Computed values

| crystal | symmetry | case | theory | cell volume per atom [Å^3/atom] | experimental value |
|---|---|---|---|---|---|
| Li2SnWO6 | R3 | - | vdW-DF-cx | 10.7 | - |
| CaFe2P2 | I4/mmm | - | DFT (PBEsol) | 13.9 | volume 14.84 Å³/atom (diffraction) |
| Na6GeS | P-6m2 | pressurized to 1 GPa | CHGNet 0.3.0 (machine-learned potential) | 23.9 | - |
| ordered Al0.75Ga0.25Bi | P-43m | (001) in-plane biaxial strain of -0.5% | DFT (PBE) | 33.7 | - |
| NaAs | P4/mmm | - | DFT (PBE) | 20.6 | - |
| germanium nitride | I-43d | ε_[110] = -2.4%, uniaxial | DFT (PBEsol) | 11.2 | - |
| cobalt ferrite | Fd-3m | - | DFT (PBEsol) | 9.3 | - |
| GeSc2SeTe3 | Imm2 | - | DFT (PBE) | 28.3 | - |
| CuPt-ordered InP0.5As0.5 | R3m | - | DFT (PBE) | 27.8 | - |
| Cd3HgZn2Se6 | P3m1 | (0001) in-plane biaxial strain of +1.5% | DFT (PBE) | 28.2 | - |
| Ta2TiC3 | C2/m | ε_[100] = -1.5%, uniaxial | DFT (PBE) | 10.8 | - |
| Cs2RbF3 | I4/mmm | (110) in-plane biaxial strain of +2.4% | MACE-MPA-0 (machine-learned potential) | 27.6 | - |
| Zn3S2Se | P3m1 | - | rSCAN | 20.5 | - |
| PdNi7Ge7Si | Pm | (001) in-plane biaxial strain of -0.8% | DFT (PBE) | 13.8 | - |
| ordered GaTe0.5Se0.5 | R3m | (0001) in-plane biaxial strain of -1.5% | PBE+D3(BJ) | 26.7 | - |
| ordered Sb2S1.5Te1.5 | Immm | pressurized to 8 GPa | SCAN | 23.6 | - |